First-principles data

DFT-PBEsol gives ScInN2 in I41/amd an average volume per atom of 11.9 Å3/atom. GFN1-xTB (tight binding) predicts that Mo₃Se₂S₄ in P1, triclinic (remark: doubtful: it relaxed to a cell whose proportions differ from the given one's by over 8%) has an average volume per atom of 18.5 Å3/atom. DFT-r2SCAN predicts that Cd2PI in P3m1 has an average volume per atom of 32.2 Å3/atom. PET-MAD-S 1.6+D3(BJ) (machine-learned potential) predicts that InSbSeTe₂ in R3m, rhombohedral has an average volume per atom of 29.7 Å3/atom. CHGNet 0.3.0+D3(BJ) (machine-learned potential) predicts that sodium zinc fluoride in Pnma, orthorhombic has an average volume per atom of 11.9 Å3/atom. Experimentally, it has a volume of 11.72 Å³/atom (293 K, diffraction). SevenNet-l3i5 (machine-learned potential) predicts that lithium metagermanate in Cmc2₁, orthorhombic has an average volume per atom of 11.1 Å3/atom. In experiments on Li2GeO3 (Cmc21), the volume is 10.66 Å³/atom (diffraction). rigid-ion Morse (force field) predicts that scandium aluminate perovskite in Pnma, orthorhombic has an average volume per atom of 9.5 Å3/atom. As measured, it has a volume of 9.30 Å³/atom (293 K, diffraction). MACE-MPA-0+D3(BJ) (machine-learned potential) gives wolframite-type scandium tantalate an average volume per atom of 11.8 Å3/atom. DFT-PBE gives SrHfZn2 in P4/mmm an average volume per atom of 22.5 Å3/atom. DFT-PBEsol predicts that GaBSb₂ in P3m1, trigonal has an average volume per atom of 22.9 Å3/atom. DFT-PBE predicts that GaAlNAs in P3m1, trigonal has an average volume per atom of 17.1 Å3/atom. BLYP gives Zn₄S₃O in P-43m, cubic an average volume per atom of 19.1 Å3/atom. DFT-PBE gives MgLa₆In in P1, triclinic an average volume per atom of 33.8 Å3/atom. Stillinger-Weber (force field) gives Zn₃S₂Te in R3, rhombohedral an average volume per atom of 22.9 Å3/atom. PET-MAD-S 1.6+D3(BJ) (machine-learned potential) predicts that HfTiBr₅Cl₃ in P1, triclinic has an average volume per atom of 29.2 Å3/atom. DFT-PBEsol gives bismuth antimonide in R3m, rhombohedral an average volume per atom of 32.3 Å3/atom. MACE-MPA-0 (machine-learned potential) predicts that rosiaite-type lead metaantimonate has an average volume per atom of 15.3 Å3/atom. Experimentally, it has a volume of 14.49 Å³/atom (diffraction). PET-MAD-S 1.6 (machine-learned potential) gives zinc blende ZnS in F-43m, cubic an average volume per atom of 19.6 Å3/atom. When ZnS (F-43m) is measured, the volume is 19.09 Å³/atom (diffraction). DFT-r2SCAN gives La₃Y₃TaNbO₁₄ in P1, triclinic an average volume per atom of 14.0 Å3/atom. MACE-MPA-0 (machine-learned potential) gives BeNi3Al2 in Cmmm an average volume per atom of 11.1 Å3/atom. PET-OMAD-S (machine-learned potential) predicts that HfSnS₄ in Imma, orthorhombic has an average volume per atom of 22.7 Å3/atom. DFT-r2SCAN predicts that PdCuSn₂ in R3, rhombohedral has an average volume per atom of 19.5 Å3/atom. DFT-PBEsol predicts that Sr₂HgSn in I4/mmm, tetragonal has an average volume per atom of 31.3 Å3/atom. DFT-PBE predicts that chalcopyrite lithium indium telluride has an average volume per atom of 33.9 Å3/atom. PET-OMAD-S (machine-learned potential) predicts that Ta2NbIr in Fm-3m has an average volume per atom of 16.5 Å3/atom. rigid-ion Morse (force field) predicts that BaSrTi2O6 in I4mm (remark: doubtful) has an average volume per atom of 12.5 Å3/atom. DFT-PBEsol gives Pd₂Au₃Ag in C2/m, monoclinic an average volume per atom of 16.0 Å3/atom. SevenNet-0 (machine-learned potential) gives BaGa5 in P6/mmm an average volume per atom of 23.3 Å3/atom. DFT-PBEsol predicts that zinc oxide in F-43m, cubic has an average volume per atom of 11.8 Å3/atom. Experiment gives ZnO (P63mc) a volume of 11.90 Å³/atom (293 K, diffraction). PET-OMat-S+D3(BJ) (machine-learned potential) gives AgTaS₃ in Pnma, orthorhombic an average volume per atom of 21.5 Å3/atom. In the lab, AgTaS3 (Cmc21) shows a volume of 18.39 Å³/atom (diffraction). PET-MAD-S 1.6 (machine-learned potential) predicts that In₄Ga₂P₃Sb₃ in C2, monoclinic has an average volume per atom of 27.9 Å3/atom. MACE-MPA-0+D3(BJ) (machine-learned potential) predicts that VNbO₅ in Pmc2₁, orthorhombic (remark: doubtful: it relaxed to a cell whose proportions differ from the given one's by over 8%) has an average volume per atom of 15.6 Å3/atom.